DFT results

At the DFT (LDA) level, a two-dimensional crystal of ZrSnSSe₃ [Cm] (layer number N = 1) shows an IP of 6.2 eV. At the DFT (LDA) level, a two-dimensional crystal of ordered Hf₀.₅Zr₀.₅SnS₄ [Pm] (layer number N = 1) shows an electron affinity (EA) of 5.6 eV. According to DFT (LDA), a two-dimensional crystal of BN [P6̄m2] (layer number N = 1) has an electron affinity (EA) of 1.6 eV. In experiments on BN (cubic, F-43m), the electron affinity is -0.3 eV. According to PET-MAD-S 1.6 (machine-learned potential), a (110)-oriented surface of Ti₂ZnSi [Pmmm] (4.5 Å thick film) has a γ_surf of 1.8 J m⁻². At the DFT (r2SCAN) level, N substituting for O in hexagonal LiO [P63/mmc] (1 in 16) shows a total spin magnetic moment of the cell of 1 μ_B and a highest spin moment of any atom of 0.471 μ_B. At the HSE06@PBE level, a two-dimensional crystal of MoSeTe [P3̄m1] (layer number N = 1) shows a calculated band gap of 1.8 eV. At the DFT (r2SCAN) level, Zn₂TiO₄ [P4₃22] shows a lattice constant a of 6.012 angstrom and a c lattice constant of 8.396 angstrom. In experiments on it, a = 5.993, c = 8.427 Å (powder). According to DFT (PBEsol), MgCdIn4O8 [F-43m] has a cell volume per atom of 14 Å^3/atom. At the r2SCAN+D3(BJ) level, a neutral Al vacancy (site 3 of 4) in InGaAl4N6 [Cm] (24-atom cell, from the pure elements) (remark: doubtful: it includes the strain energy of another functional's geometry) shows a formation energy E_f of 9.4 eV. At the DFT (PBE) level, a (100)-oriented surface of β-AlGaO₃ [C2/m] (17.7 Å thick film) shows an electron affinity (EA) of 3.8 eV. At the DFT (PBE) level, a neutral Zn-on-Te antisite in ZnTe [F-43m] (32-atom cell) shows an average displacement of first-nearest-neighbor atoms away from the defect site of -0.062 angstrom and a maximum host-atom displacement Δr_max of 0.062 angstrom. According to optB88-vdW, a neutral Ge vacancy in SnGeSe2 [Pmc21] (32-atom cell) has a calculated width of the largest electronic gap close to EF of 0.664 eV and a calculated E_LUMO − E_HOMO of 0.000 eV.